First-principles data

MgCd3Cu2O6 [P3m1], +0.8% biaxial strain in the (0001) plane by DFT (r2SCAN) → mean density of states in a window of roughly ±0.4 eV centred on EF 0.267 states/eV per atom, E_strained − E_unstrained 0.530 meV/atom, average in-plane normal stress (+ tensile, − compressive) 0.949 GPa
Pd9PtFeMn [P3m1, #156] by DFT (PBEsol) → mean density of states in a window of roughly ±0.4 eV centred on EF 1.048 states/eV per atom, spin polarization P close to the Fermi level -19.82 %, maximum local spin moment 3.991 μ_B
NbZr7C4 [R3m, #160] by DFT (PBE) → mean density of states in a window of roughly ±0.4 eV centred on EF 0.477 states/eV per atom
GeFe2O4 [Fd-3m, #227], +1.6% uniaxial strain along [111], other dimensions held by DFT (PBE) → mean density of states in a window of roughly ±0.4 eV centred on EF 0.496 states/eV per atom, spin polarization P close to the Fermi level -98.73 %, maximum local spin moment 3.600 μ_B, E_strained − E_unstrained 1.716 meV/atom, uniaxial normal stress (compression negative) 3.540 GPa [experiment: unstrained GeFe2O4 (Fd-3m): ordered moment = 4.05 μB (for Fe, 1.8 K, neutron powder diffraction)]
Mo2WN3 [P63/mmc, #194], at 5 GPa by DFT (PBE) → mean density of states in a window of roughly ±0.4 eV centred on EF 0.462 states/eV per atom
Ag5In3O4 [C2/m, #12] by PBE+D3(BJ) (remark: doubtful: the average over energy may be far from the value at the Fermi level itself, and can even change the other way) → mean density of states in a window of roughly ±0.4 eV centred on EF 0.202 states/eV per atom
rutile VO2 [P42/mnm] by DFT (PBE) → mean density of states in a window of roughly ±0.4 eV centred on EF 0.545 states/eV per atom, spin polarization P close to the Fermi level 85.41 %, maximum local spin moment 1.051 μ_B
Cu7MnSb4 [Amm2, #38], +2% uniaxial strain along [001] by DFT (PBE) → mean density of states in a window of roughly ±0.4 eV centred on EF 0.402 states/eV per atom, spin polarization P close to the Fermi level -15.85 %, maximum local spin moment 3.189 μ_B, E_strained − E_unstrained 1.812 meV/atom, uniaxial normal stress (compression negative) 1.801 GPa
FeAgBaAs2 [F222, #22] by DFT (PBE) → mean density of states in a window of roughly ±0.4 eV centred on EF 0.442 states/eV per atom, maximum local spin moment 2.888 μ_B
Mg5AgAuZn5 [Pm], -1.5% biaxial strain in the (010) plane, other dimensions held by DFT (PBEsol) (remark: doubtful: the average over energy may be far from the value at the Fermi level itself, and can even change the other way) → mean density of states in a window of roughly ±0.4 eV centred on EF 0.324 states/eV per atom
NbZr2HfO8 [I-4, #82], -2% uniaxial strain along [001] by DFT (PBE) (remark: doubtful) → mean density of states in a window of roughly ±0.4 eV centred on EF 0.327 states/eV per atom
Ti2TaNbAl12 [Pmmm], +2% uniaxial strain along [100] by DFT (PBEsol) → mean density of states in a window of roughly ±0.4 eV centred on EF 0.318 states/eV per atom, E_strained − E_unstrained 3.611 meV/atom, uniaxial normal stress (compression negative) 3.694 GPa